Calculated properties

## BaRuN<sub>3</sub> in Cmcm, No. 63
r2SCAN results
volumetric mass density: 5.822 g/cm3
mean nearest-neighbor separation: 1.805 angstrom
lattice parameter a: 4.161 angstrom
lattice parameter b: 13.22 angstrom
c: 5.816 angstrom
shortest interatomic distance involving Ru: 1.858 angstrom

## CaZnGe<sub>2</sub>O<sub>6</sub> in R-3, No. 148
HSE06 results
volumetric mass density: 4.656 g/cm3
mean nearest-neighbor separation: 1.937 angstrom
lattice parameter a: 5.028 angstrom
c: 16.94 angstrom
average nearest-neighbor distance at the 6-coordinate Ca site: 2.379 angstrom

## Mg6S5Te in R3
r2SCAN results
volumetric mass density: 2.487 g/cm3
mean nearest-neighbor separation: 2.476 angstrom
lattice parameter a: 7.118 angstrom
c: 19.80 angstrom
average nearest-neighbor distance at the 4-coordinate Mg site: 2.509 angstrom

## LaMnAl<sub>6</sub> in P4/mmm, No. 123, AFM, alternating (110) planes
r2SCAN results
volumetric mass density: 3.759 g/cm3
mean nearest-neighbor separation: 2.643 angstrom

## Ti<sub>6</sub>TaAl<sub>5</sub> in P2/m, No. 10
r2SCAN results
volumetric mass density: 5.111 g/cm3
mean nearest-neighbor separation: 2.779 angstrom
lattice parameter a: 4.758 angstrom
lattice parameter b: 5.920 angstrom
c: 6.998 angstrom
β (conventional cell): 96.24 °

## Ta<sub>2</sub>Ti<sub>3</sub> in C2/m, No. 12
r2SCAN results
volumetric mass density: 9.551 g/cm3
mean nearest-neighbor separation: 2.798 angstrom
lattice parameter a: 10.22 angstrom
lattice parameter b: 3.326 angstrom
c: 7.198 angstrom
β (conventional cell): 134.1 °

## MoCr4Mg in F-43m
r2SCAN results
volumetric mass density: 6.938 g/cm3
mean nearest-neighbor separation: 2.532 angstrom
lattice parameter a: 6.799 angstrom
average nearest-neighbor distance at the 16-coordinate Mg site: 2.849 angstrom

## CaTiO<sub>3</sub> in Amm2, No. 38
PBEsol results
volumetric mass density: 3.917 g/cm3
mean nearest-neighbor separation: 1.962 angstrom
lattice parameter a: 3.824 angstrom
lattice parameter b: 5.429 angstrom
c: 5.552 angstrom
average nearest-neighbor distance at the 12-coordinate Ca site: 2.750 angstrom
expt.: CaTiO3 (perovskite, Pnma): density = 4 g/cm³ (approximate)

## ScGe<sub>2</sub>GaTe<sub>5</sub> in P3m1, No. 156
r2SCAN+rVV10 results
volumetric mass density: 5.996 g/cm3
mean nearest-neighbor separation: 2.848 angstrom
lattice parameter a: 4.120 angstrom
average nearest-neighbor distance at the 6-coordinate Ga site: 2.924 angstrom

## MgAl<sub>2</sub>Se<sub>4</sub> in Ima2, No. 46, ordered C2 structure
HSE06 results
volumetric mass density: 3.727 g/cm3
mean nearest-neighbor separation: 2.401 angstrom
lattice parameter a: 7.985 angstrom
lattice parameter b: 8.034 angstrom
c: 10.95 angstrom

## CuTl<sub>5</sub> in P4/mmm, No. 123
r2SCAN results
volumetric mass density: 11.41 g/cm3
mean nearest-neighbor separation: 3.142 angstrom
lattice parameter a: 3.364 angstrom
c: 13.96 angstrom
average first-shell bond length around the Tl site: 3.388 angstrom

## Ta7Cu6 in R-3m
r2SCAN results
volumetric mass density: 14.09 g/cm3
mean nearest-neighbor separation: 2.577 angstrom
lattice parameter a: 4.961 angstrom
c: 27.34 angstrom
average nearest-neighbor distance at the 12-coordinate Cu site: 2.713 angstrom

## antifluorite Mg<sub>2</sub>Sn
r2SCAN results
volumetric mass density: 3.613 g/cm3
mean nearest-neighbor separation: 2.923 angstrom
lattice parameter a: 6.750 angstrom
average nearest-neighbor distance at the 8-coordinate Sn site: 2.923 angstrom
expt.: density = 3.53 g/cm³ (antifluorite), a = 6.759 Å (diffraction)

## MgBe<sub>3</sub>SeTe<sub>3</sub> in Amm2, No. 38
HSE06 results
volumetric mass density: 4.489 g/cm3
mean nearest-neighbor separation: 2.449 angstrom
lattice parameter a: 4.023 angstrom
lattice parameter b: 8.135 angstrom
c: 11.60 angstrom
average nearest-neighbor distance at the 4-coordinate Be site: 2.448 angstrom

## TiTa<sub>2</sub>SnC<sub>4</sub> in R3m, No. 160
r2SCAN results
volumetric mass density: 10.42 g/cm3
mean nearest-neighbor separation: 2.226 angstrom
lattice parameter a: 3.183 angstrom
c: 31.42 angstrom
average nearest-neighbor distance at the 6-coordinate Sn site: 2.335 angstrom

## FeSn<sub>2</sub> in Fddd, No. 70, AFM, alternating (010) planes
PBEsol results
volumetric mass density: 8.956 g/cm3
mean nearest-neighbor separation: 2.656 angstrom

## CuLi<sub>2</sub>InF<sub>6</sub> in R3, No. 146
r2SCAN results
volumetric mass density: 4.583 g/cm3
mean nearest-neighbor separation: 1.971 angstrom
lattice parameter a: 5.254 angstrom
c: 13.93 angstrom
average nearest-neighbor distance at the 6-coordinate Cu site: 2.256 angstrom

## BScN2 in P-3m1
r2SCAN+rVV10 results
volumetric mass density: 2.909 g/cm3
mean nearest-neighbor separation: 1.507 angstrom
lattice parameter a: 3.983 angstrom
c: 6.964 angstrom
average nearest-neighbor distance at the 5-coordinate B site: 1.953 angstrom

## A-type Nd<sub>2</sub>O<sub>3</sub>
PBEsol results
volumetric mass density: 7.714 g/cm3
c: 5.880 angstrom
expt.: density = 7.24 g/cm³ (293 K), a = 3.84, c = 6.01 Å (La2O3 type (D5_2), high-temperature form)

## Pt<sub>2</sub>NiAgGa<sub>4</sub> in Pm, No. 6
PBEsol results
volumetric mass density: 11.45 g/cm3
mean nearest-neighbor separation: 2.501 angstrom
lattice parameter a: 5.430 angstrom
lattice parameter b: 4.034 angstrom
c: 5.533 angstrom
β (conventional cell): 90.61 °

## CS<sub>2</sub> in P6<sub>3</sub>/mmc, No. 194
r2SCAN+D3(BJ) results
volumetric mass density: 3.086 g/cm3
mean nearest-neighbor separation: 2.132 angstrom
lattice parameter a: 2.789 angstrom
c: 12.17 angstrom
shortest interatomic distance involving C: 2.132 angstrom
expt.: CS2 (Cmce): density = 1.554 g/cm³

## Ca4As2ClI in R3m, R3m order with 10% unlike pairs
r2SCAN results
volumetric mass density: 3.376 g/cm3
mean nearest-neighbor separation: 2.949 angstrom
lattice parameter a: 4.369 angstrom
c: 84.34 angstrom

## Ba2CaS3 in P-3m1
r2SCAN results
volumetric mass density: 3.842 g/cm3
mean nearest-neighbor separation: 3.062 angstrom
lattice parameter a: 4.364 angstrom
c: 10.77 angstrom
average nearest-neighbor distance at the 6-coordinate Ca site: 2.957 angstrom

## In<sub>2</sub>SSe<sub>2</sub> in Immm, No. 71
r2SCAN results
volumetric mass density: 5.559 g/cm3
mean nearest-neighbor separation: 2.677 angstrom
lattice parameter a: 3.816 angstrom
lattice parameter b: 5.652 angstrom
c: 11.62 angstrom
average nearest-neighbor distance at the 6-coordinate In site: 2.730 angstrom

## MnPd<sub>3</sub>Ni<sub>12</sub> in P4/mmm, No. 123
PBEsol results
volumetric mass density: 9.853 g/cm3
mean nearest-neighbor separation: 2.505 angstrom
lattice parameter a: 3.568 angstrom
c: 14.28 angstrom
average nearest-neighbor distance at the 12-coordinate Pd site: 2.534 angstrom

## In<sub>2</sub>WO<sub>6</sub> in I-42m, No. 121
r2SCAN results
volumetric mass density: 7.221 g/cm3
mean nearest-neighbor separation: 1.965 angstrom
lattice parameter a: 3.979 angstrom
c: 14.80 angstrom
average nearest-neighbor distance at the 4-coordinate W site: 1.785 angstrom

## Co4CuRuAl2 in Cmmm
PBEsol results
volumetric mass density: 8.247 g/cm3
mean nearest-neighbor separation: 2.509 angstrom
lattice parameter a: 5.159 angstrom
lattice parameter b: 6.918 angstrom
c: 5.126 angstrom
average nearest-neighbor distance at the 12-coordinate Ru site: 2.531 angstrom

## Sb2Se3 in P-3m1
r2SCAN+D3(BJ) results
volumetric mass density: 5.804 g/cm3
mean nearest-neighbor separation: 2.826 angstrom
lattice parameter a: 4.014 angstrom
c: 9.850 angstrom
average nearest-neighbor distance at the 6-coordinate Sb site: 2.884 angstrom
expt.: Sb2Se3 (orthorhombic, Pnma): density = 5.81 g/cm³ (298 K)

## Pd<sub>6</sub>Co in C2/m, No. 12
r2SCAN results
volumetric mass density: 11.37 g/cm3
mean nearest-neighbor separation: 2.699 angstrom
lattice parameter a: 8.672 angstrom
lattice parameter b: 3.877 angstrom
c: 6.123 angstrom
β (conventional cell): 98.17 °

## TiSiSe in P4/nmm
PBEsol results
volumetric mass density: 5.445 g/cm3
mean nearest-neighbor separation: 2.569 angstrom
lattice parameter a: 3.467 angstrom
c: 7.860 angstrom
average nearest-neighbor distance at the 9-coordinate Ti site: 2.670 angstrom

## GeTi<sub>4</sub>S<sub>7</sub>Se<sub>3</sub> in P3m1, No. 156
r2SCAN+rVV10 results
volumetric mass density: 3.957 g/cm3
mean nearest-neighbor separation: 2.446 angstrom
lattice parameter a: 3.458 angstrom
c: 29.41 angstrom
average nearest-neighbor distance at the 6-coordinate Ti site: 2.457 angstrom

## MgSbTe<sub>2</sub>I in C2/m, No. 12
HSE06 results
volumetric mass density: 5.259 g/cm3
mean nearest-neighbor separation: 2.857 angstrom
lattice parameter a: 14.31 angstrom
lattice parameter b: 4.233 angstrom
c: 11.01 angstrom
β (conventional cell): 90.22 °